Q: What does HSE06 give for CrGa2 (space group No. 191)?
A: The total magnetic moment per atom is 1.3 Bohr magnetons per atom.

Q: What does PBEsol give for BaAg3Si (space group No. 107)?
A: The atomic volume is 22 Å³/atom.

Task: estimate the PET-OMat-S (machine-learned potential) result for Ca2PtRh3 (space group No. 166).
Answer: elastic stiffness constant C44 60.78 GPa, Poisson's ratio (Hill) 0.300, longitudinal acoustic velocity (polycrystalline average) 4.838 km/s, isotropic aggregate VS 2.585 km/s and Debye temperature (elastic) 326.5 K

Q: What does r2SCAN give for Ni2SnSb (space group No. 166) (in the Au2SnSb lattice) (remark: without LO-TO splitting)?
A: The highest optical phonon frequency at Γ is 248 cm^-1.

Q: What does DD-PBE0 give for YScIn2N4 (space group No. 12)?
A: The computed energy gap is 2.7 eV.

Task: estimate the MS1 result for Li2MgCl2Br2 (space group No. 65) (remark: doubtful).
Answer: hole eff. mass (directional harmonic avg.) 1.013 m_0

Task: estimate the HSE06 result for Be5Zn (space group No. 216).
Answer: atomic volume 9 Å³/atom

Task: estimate the r2SCAN result for Hg2Zn3S2Te3 (space group No. 160) (+1.5% shear, axes [1-100] and [11-20]).
Answer: mean distance to the closest neighbouring atom 2.526 Å, smallest first-neighbour distance of sulfur 2.313 Å and longest S–X distance (X = first-shell neighbor) 2.602 Å

Q: What does PBEsol give for La2Ru3Pt (space group No. 166)?
A: The atomic volume is 19 Å³/atom.

Task: estimate the r2SCAN result for Sc2CoAl8 (space group No. 123).
Answer: ρ(300 K) 12 micro-ohm cm

Q: What does HSEsol give for Pt2CuIn (space group No. 225) (remark: without LO-TO splitting)?
A: The highest optical phonon frequency at Γ is 187 cm^-1.

In the lab, NaLiZnS2 (alloy, P-3m1) shows a band gap of 3.41 eV (UV-Vis transmission).
Task: estimate the HSE06 result for NaLiZnS2 (space group No. 156).
Answer: computed smallest direct gap 3.035 eV

Task: estimate the r2SCAN result for BiAuOSe (space group No. 67) (remark: without LO-TO splitting).
Answer: highest optical phonon frequency at Γ 401 cm^-1

Task: estimate the r2SCAN+SOC result for Ti2NbTa3N6 (space group R3) (on the lattice of Ti2NbMo3N6).
Answer: density of states N(E) averaged over approximately EF ± 0.4 eV 0.361 states/eV per atom

Q: What does r2SCAN give for BaMgZnAl (space group No. 216) (at a pressure of 1.5 GPa)?
A: The density of states N(E) averaged over approximately EF ± 0.2 eV is 0.428 states/eV per atom and the mean Fermi speed is 7.317 10⁵ m/s.

Task: estimate the LDA result for MgPt6Sn (space group No. 123).
Answer: ΔEf -0.5 eV atom⁻¹